Cu2AlGaO4 (P-3m1), at 3 GPa
functional: MACE-MPA-0 (machine-learned potential)
volume: 11 Å^3/atom

Zn₅HgS₆ (P3m1)
functional: PBEsol
volume: 20 Å^3/atom

InAl2 (I4/mmm), at 4 GPa
functional: LDA
volume: 18 Å^3/atom

B3 ZnO, (111)-plane biaxial strain: -1%
functional: PBE
volume: 12 Å^3/atom
lab value: unstrained ZnO (P63mc): volume 11.80 Å³/atom (diffraction)

MoCo (P-6m2)
functional: PET-OMat-S (machine-learned potential)
volume: 13 Å^3/atom

Fe₃PdIr₃ (R3)
functional: PET-OMat-S (machine-learned potential)
volume: 14 Å^3/atom

Ge₇Si₅ (P3m1)
functional: PBE
volume: 22 Å^3/atom

SnTl₂Cl₆ (Fm-3m), (001)-plane biaxial strain: -3.6%
functional: MACE-MPA-0 (machine-learned potential)
volume: 29 Å^3/atom
lab value: unstrained SnTl2Cl6 (Fm-3m): volume 27.53 Å³/atom (diffraction)

TiNb4VN6 (Pmm2)
functional: PET-OMAD-S (machine-learned potential)
volume: 10 Å^3/atom

Ba2FeTaO6 (P4/mmm), -1% biaxial strain in the (001) plane
functional: PET-OMat-S (machine-learned potential)
remark: not the ground state
volume: 14 Å^3/atom

Sn₅Si (P-3m1)
functional: PW91
volume: 34 Å^3/atom

In (I4/mmm), +1.2% biaxial strain in the (001) plane
functional: PBE+D3(BJ)
volume: 27 Å^3/atom
lab value: unstrained In (I4/mmm): volume 25.49 Å³/atom (diffraction)

In2Al5 (C2/m), -1% biaxial strain in the (100) plane
functional: LDA
volume: 19 Å^3/atom

GaCuSi (P4₂/mmc)
functional: PET-OMat-S (machine-learned potential)
volume: 16 Å^3/atom

Sn2GeC (P-4m2)
functional: PBE
volume: 22 Å^3/atom

vacancy-ordered double perovskite Rb2WCl6 (Fm-3m)
functional: PBEsol
volume: 26 Å^3/atom
lab value: volume 27.42 Å³/atom (293 K, diffraction)

MgZn6O7 (R3m), +2% biaxial strain in the (0001) plane
functional: PBEsol
volume: 12 Å^3/atom

HgCdSSe (R3m), under 4 GPa
functional: r2SCAN
volume: 26 Å^3/atom

Sr3NbRu2O9 (Cmmm), +2% biaxial strain in the (001) plane
functional: MACE-MPA-0 (machine-learned potential)
volume: 13 Å^3/atom

FeBiO₃ (R3m), under 12 GPa
functional: PET-OMat-S (machine-learned potential)
volume: 12 Å^3/atom
lab value: FeBiO3 (R3c) at ambient pressure: volume 12.36 Å³/atom (296 K, diffraction)

IrCo (P-3m1)
functional: MACE-MPA-0 (machine-learned potential)
volume: 13 Å^3/atom

AlInSc₂N₄ (Pmmm), under 10 GPa
functional: PET-MAD-S 1.6 (machine-learned potential)
volume: 10 Å^3/atom

W₄ZrHf (F-43m), (001)-plane biaxial strain: +1.5%
functional: PBE
volume: 19 Å^3/atom

CuPF₄ (R-3m)
functional: PBE
volume: 13 Å^3/atom

rock-salt ScS, (111)-plane biaxial strain: +1.5%
functional: PBEsol
volume: 17 Å^3/atom
lab value: unstrained ScS (Fm-3m): volume 17.23 Å³/atom (diffraction)

t-HfO₂, under uniaxial strain of -1% in the [001] direction
functional: PBE
volume: 11 Å^3/atom
lab value: unstrained HfO2 (P21/c): volume 11.53 Å³/atom (diffraction)

Al₃CoPtIr (P4mm), under uniaxial strain of +0.8% in the [100] direction
functional: PBEsol
volume: 13 Å^3/atom

Si6C5Ge (P31m)
functional: LDA
volume: 12 Å^3/atom

BiCdSrF (P4/nmm)
functional: PBEsol
volume: 24 Å^3/atom

WMoO6 (Pmm2)
functional: PBEsol
volume: 14 Å^3/atom

GaInPAs (Pmm2), under uniaxial strain of +1.2% in the [010] direction
functional: PBE
volume: 25 Å^3/atom

CuNaH₂S₂ (Pccm)
functional: PBE
volume: 17 Å^3/atom